First-principles data

NiAs-type MgTe (P63/mmc), +1.5% biaxial strain in the (0001) plane by r2SCAN -> unit-cell edge length a 4.271 Å, lattice constant c 6.812 Å, mass per unit volume 4.687 g/cm³, mean NN distance 2.997 Å, d_min(Mg–first shell) 2.997 Å, longest Mg–X distance (X = first-shell neighbor) 2.997 Å [expt.: unstrained MgTe (wurtzite, P63mc): density 3.86 g/cm³ (calculated density)]
Al1 Ga2 In1 Sb4 (R3m) by PBEsol -> second-order elastic constant C44 23.92 GPa, Poisson's ratio (Hill) 0.272, Vickers hardness (empirical model) 3.983 GPa, polycrystalline longitudinal sound velocity 3.997 km s⁻¹, polycrystalline transverse sound velocity 2.235 km s⁻¹, elastic-constant Debye temperature T_D 237.9 K
AlB2-type CaSi₂ by PBEsol -> average volume per atom 19.8 Å^3/atom [expt.: CaSi2 (P-3m1): volume 22.25 Å³/atom (diffraction)]
Al1 Te1 (R3m), at 8 GPa by r2SCANh -> calculated direct gap E_g,dir 3.010 eV
Ta2Co (I4/mcm), -2% biaxial strain in the (110) plane by EAM (force field) -> average volume per atom 15.4 Å^3/atom [expt.: unstrained Ta2Co (I4/mcm): volume 15.49 Å³/atom (diffraction)]
N3 Ta1 Ti2 (P6₃mc), with the lattice vectors of TaW₂N₃ by HSE06 -> calculated bandgap energy 0.00 eV
Hg1 S1 Se1 Te2 Zn3 (Cm) by AM05 -> mixing energy relative to Hg₄SSeTe₂ and Zn₄SSeTe₂ in the I-42m structure 5.910 meV/atom
Fe2 Ni1 Pd3 (C2/m) by r2SCAN (remark: without LO-TO splitting) -> highest optical phonon frequency at Γ 230 1/cm
Ba1 Ni4 Si4 Sr3 (I4mm), at 1 GPa by r2SCAN -> average volume per atom 23.6 Å^3/atom
Ca1 Cl1 N1 Sr1 (P-6m2) by HSE12s -> calculated bandgap energy 3.37 eV
FeCr2S4 (C2/m), at 3 GPa by r2SCAN -> unit-cell edge length a 11.55 Å, lattice parameter b 3.145 Å, lattice constant c 5.656 Å, mass per unit volume 5.158 g/cm³, mean NN distance 2.232 Å, d_min(Fe–first shell) 2.239 Å [expt.: FeCr2S4 (C2/m): a = 12.84, b = 3.44, c = 5.94 Å (X-ray diffraction, on the paper's own axes); FeCr2S4 (Cr3S4 type, C2/m) at ambient pressure: density 4.19 g/cm³]
Ta2Si (I4/mcm), -1.2% uniaxial strain along [100] by PBEsol -> average volume per atom 15.8 Å^3/atom